First-principles data

## Ba3SnTi2O9 (space group Cmm2), neutral O vacancy (next to 1 Sn and 1 Ti), 30-atom cell, from the pure elements
MACE-MPA-0+D3(BJ) (machine-learned potential) results
formation energy: 4.3 eV

## CsTlSnF6 (space group P3m1, No. 156), neutral O in an interstitial position, 27 atoms/cell
HSE06@PBE results
theoretical gap between filled and empty levels: 3.171 eV

## GeSiCSn (space group R3m, No. 160), Sb dopant on a Sn site, site fraction 1/7
PBE+D3(BJ) results
substitution energy: 1.4 eV

## AgPAsI (space group Pmm2, No. 25)
DFT-LDA results
density of states within about 0.2 eV of the Fermi level: 0.371 states/eV per atom
mean Fermi velocity: 6.981 10⁵ m/s

## InGa2As3(100) surface (space group Imm2, No. 44), d_slab = 8.1 Å
HSEsol results
ionization energy: 5.4 eV

## antifluorite Mg2Ge
MACE-MPA-0 (machine-learned potential) results
volume: 22 Å³/atom

## TlSe-type TlInTe2, neutral In on the Tl site, supercell size: 32 atoms, reference: pure elements
r2SCAN meta-GGA results
formation energy: 0.4 eV

## wurtzite ZnSe
DFT-LDA results
formation energy: -0.7 eV/atom
measured: ZnSe (F-43m): formation enthalpy -163 kJ/mol (298 K)

## In4PAs2Sb (space group P3m1, No. 156), neutral As on the Sb site, supercell size: 32 atoms, reference: pure elements
rev-vdW-DF2 results
remark: doubtful: it includes the strain energy of another functional's geometry
formation energy: -0.5 eV

## NaCl-type SnSe(001) surface, d_slab = 12.1 Å
r2SCAN meta-GGA results
electron affinity: 3.6 eV
measured: SnSe (orthorhombic (GeS-type, Pnma)): electron affinity 4.03 eV ((100) face, photoemission plus optical absorption)

## In3GaAl4P6As2 (space group Pm)
DFT (PBEsol) results
hole mass (harmonic mean over directions): 0.233 m_e
energy of mixing from Ga2Al2P3As and In2Al2P3As in the Pm structure: 8.840 meV/atom

## BaSrO2(110) surface (space group P4/mmm, No. 123), d_slab = 8.2 Å
DFT (PBE) results
electron affinity: 1.2 eV

## beta-brass (CuZn) (space group Pm-3m, No. 221), (110) surface, d_slab = 14.7 Å
DFT (PBE) results
density of states within about 0.2 eV of the Fermi level: 0.309 states/eV per atom

## PtPdSi (space group P-62m, No. 189)
DFT (PBE) results
lattice constant a: 6.461 Å
lattice constant c: 3.662 Å
density: 12.40 g/cm³
mean distance to the nearest neighbour: 2.458 Å
shortest distance between two atoms: 2.395 Å

## Cu2Sb-type MnAlGe, Mg dopant on a Mn site, 12.5% Mg doping
DFT (PBEsol) results
density of states within about 0.4 eV of the Fermi level: 0.479 states/eV per atom
spin polarisation near the Fermi level: -24.58 %
net spin moment of the cell: 13.21 μB
largest spin moment on one atom: 2.039 μB

## In4Al3GaP8 (space group P3m1, No. 156)
DFT (PBEsol) results
volume: 23 Å³/atom